DFT results

LDA predicts that ordered Ga0.75Al0.25P0.25As0.75 (No. 160) (-1.2% (11-20) biaxial strain) (remark: doubtful: the result may owe much to the strain of another method's geometry) has a calculated band gap Eg of 0.78 eV. DD-RSH-CAM predicts that K4ZnSb2 (R-3m) has a calculated band gap Eg of 1.99 eV. B3PW91 predicts that YWN3 (No. 11) has a calculated band gap Eg of 2.71 eV. HSE06 predicts that AuCuSb (No. 216) (lattice fixed to that of AuSnSb) has a calculated band gap Eg of 0.00 eV. LDA gives ZrRuFeSn (No. 216) (+0.8% axial strain in the [110] direction) a calculated band gap Eg of 0.00 eV. r²SCAN+rVV10 gives Y2RhGe (Amm2) (on the lattice of Y2AuGe) a calculated band gap Eg of 0.00 eV. HSE06 gives InAl3N3As (R3m) a calculated band gap Eg of 0.00 eV. HSE06 predicts that ordered Ge0.25Sn0.75 (No. 67) has a calculated band gap Eg of 0.00 eV. HSEsol gives zinc indium selenide (No. 160) (lattice fixed to that of ZnIn2S4) a calculated band gap Eg of 1.17 eV. Experimentally, unstrained ZnIn2Se4 (defect chalcopyrite, I-4) has a band gap of 1.82 eV (photoelectric). HSE06 gives Cu2STe (R3m) (remark: doubtful: it relaxed to a cell whose proportions differ from the given one's by over 8%) a calculated band gap Eg of 0.00 eV. HISS gives ordered Mg0.4Cd0.2Zn0.4O (No. 119) a calculated band gap Eg of 3.64 eV. r²SCAN+rVV10 gives ordered TaW0.5Mo0.5N2 (No. 25) a calculated band gap Eg of 0.00 eV. HISS predicts that MoSi (No. 129) has a calculated band gap Eg of 0.00 eV. OFR2 gives NaGaSSe (No. 24) a calculated band gap Eg of 2.45 eV. TASK predicts that ordered In0.5Al0.25Ga0.25Se (No. 1) (+0.8% (001) biaxial strain) has a calculated band gap Eg of 1.22 eV. optB86b-vdW gives Zr2RuHg (P4/mmm) a calculated band gap Eg of 0.00 eV. HSE06 gives SrGeSeO6 (No. 149) a calculated band gap Eg of 4.77 eV. HSE03+SOC predicts that La2InSi2 (No. 71) has a calculated band gap Eg of 0.00 eV. BLYP predicts that LaScF6 (No. 225) (lattice fixed to that of LaGaF6) has a calculated band gap Eg of 7.19 eV. LDA gives MnAl5 (No. 189) a calculated band gap Eg of 0.00 eV. HSE12s+SOC gives Li2GeSe3 (No. 44) a calculated band gap Eg of 1.53 eV. LAK gives niobium metal (No. 70) a calculated band gap Eg of 0.00 eV. In the lab, Nb (phase not stated) shows a band gap of 0 eV (a metal, no gap). PBEsol+D3 gives gallium(II) sulfide (No. 166) ([1-100], [0001] shear strain component = +1.12%) a calculated band gap Eg of 1.50 eV. When GaS (3-layer polytype, R-3m) is measured, the band gap is 2.55 eV (film, room-temperature photoluminescence). r2SCAN gives ordered Ti0.5Zr0.5Ni (No. 38) a calculated band gap Eg of 0.00 eV.